Calculated properties

NbPd2 [Cmcm] was studied in MACE-MPA-0 (machine-learned potential), where its formation energy equals -0.40 eV/atom.
Within r2SCAN, bismuth phosphate [Cmcm] is found to have a calculated E_g of 4.34 eV. When BiPO4 (P21/c) is measured, the band gap is 3.87 eV (powder, diffuse reflectance).
Within LDA, Rb3PSe4 [I-43m] is found to have a formation energy of -0.84 eV/atom.
Ca4N2ClI [R-3m] was studied in HSE06, where its average volume per atom equals 20.9 Å^3/atom.
Within G0W0+BSE, aluminum vanadate [F-43m] (pressurized to 1.5 GPa) is found to have an exciton binding energy (lowest direct state) of 2.833 eV, an energy of the lowest optically active exciton of 4.284 eV and a refractive index at 589 nm including excitonic effects of 1.599.
Within PBEsol+DMFT, MoSi2-type Zr2Pd [I4/mmm] is found to have a largest lasting magnetic moment of any d shell in the paramagnetic regime of 0.022 μB, a max. instantaneous d moment of 0.796 μB and a quasiparticle mass renormalisation of 1.009.
InGa4AlNP5 [Cm] was studied in GFN1-xTB (tight binding), where its average volume per atom equals 21.1 Å^3/atom.
CsBiSTe [R3m] was studied in HSE06, where its conduction-band effective mass equals 0.19 m_0.
Within HSE12, t-selenium (pressurized to 4 GPa) is found to have a calculated E_g of 1.20 eV. Experimentally, Se (gray, helical chains, P3121) at ambient pressure has a band gap of 1.84 eV.
Within LDA, Ca2V2O7 [C2/m] (remark: doubtful) is found to have a conduction-band effective mass of 1.94 m_0.
Within HSE06, Mg2Pb2SnS5 [R3m] (pressurized to 4 GPa) is found to have a calculated smallest direct gap of 1.106 eV.
NaAlAsH [P63mc] was studied in evGW0@r2SCAN, where its calculated E_g equals 3.35 eV.
Within r2SCAN, Y6InBiO2 [Fm-3m] (+0.5% [110] uniaxial strain) is found to have a softest optical mode frequency at q = 0 (negative if unstable) of 61.65 1/cm.
Zn7S4Se3 [R3m] was studied in PBEsol, where its elastic-constant Debye temperature T_D equals 313.2 K.
MgFeNi2C [P4/mmm] (-1% [100] uniaxial strain) was studied in PBEsol+DMFT, where its largest lasting magnetic moment of any d shell in the paramagnetic regime equals 0.760 μB, its max. instantaneous d moment equals 1.827 μB and its quasiparticle mass renormalisation equals 1.887.
CaMgSeS [Amm2] (-2.4% [010] uniaxial strain) was studied in r2SCAN, where its softest optical mode frequency at q = 0 (negative if unstable) equals -118.5 1/cm.